DFT results

According to DFT (PBEsol), ordered Sr<sub>0.5</sub>Ca<sub>0.5</sub>O (R-3m) (-2% biaxial strain in the (0001) plane) has a mean atomic volume of 14.8 Å³/atom.
At the BEEF-vdW level, P<sub>3</sub>S<sub>2</sub>Se<sub>4</sub>Sn<sub>6</sub> (C2/m) shows an E<sub>f</sub> of -0.22 eV per atom.
According to MACE-MPA-0 (machine-learned potential), NaLaHf2O6 (P4/mmm) (remark: without LO-TO splitting) has an ω<sub>max</sub>(Γ) of 789 cm-1.
According to HSE06 hybrid DFT, Au<sub>6</sub>LuY (Pmm2) (+0.75% uniaxial strain along [001]) has a mean atomic volume of 19.6 Å³/atom.
At the DFT (PBEsol) level, Rh<sub>2</sub>RuSr<sub>2</sub> (Immm) shows a D(E) averaged from about 0.2 eV below to about 0.2 eV above E<sub>F</sub> of 0.978 states/eV per atom, a spin polarization near the Fermi level of 7.47 % and a largest single-site spin moment (m<sub>max</sub>) of 0.714 μ_B.
According to HSE06 hybrid DFT, Cu<sub>7</sub>Si<sub>2</sub> (P-3m1) (at 12 GPa) has a D(E) averaged from about 0.2 eV below to about 0.2 eV above E<sub>F</sub> of 0.173 states/eV per atom.
According to DFT-LDA, C<sub>12</sub>H<sub>6</sub>Se<sub>6</sub> (C2/c) (at 4 GPa) has a mean atomic volume of 11.8 Å³/atom. In experiments on C12H6Se6 (C2/c) at ambient pressure, the volume is 16.01 Å³/atom (295 K, diffraction).
According to HSE06 hybrid DFT, Mo5Ge3 (I4/mcm) has a mean atomic volume of 14.8 Å³/atom.
According to ωB97X, PbRb<sub>2</sub>Te<sub>2</sub> (Ibam) has a calculated band gap of 5.42 eV.
At the HSE12s level, Ag<sub>2</sub>AuIn<sub>4</sub> (C2/m) shows a calculated band gap of 0.00 eV.
According to PET-OMat-S (machine-learned potential), Li2TaBiSe6 (R-3) has a C<sub>11</sub> of 45.18 GPa, a C<sub>12</sub> of 20.99 GPa, a C<sub>13</sub> of 34.98 GPa, a C<sub>33</sub> of 63.64 GPa and a C<sub>44</sub> of -3.87 GPa.
According to DFT (PBEsol), Ag2B2S3Se (P1) (P1 order with 42% unlike pairs) has an energy relative to the C2 ordering with 46% unlike pairs of 2.045 meV atom⁻¹.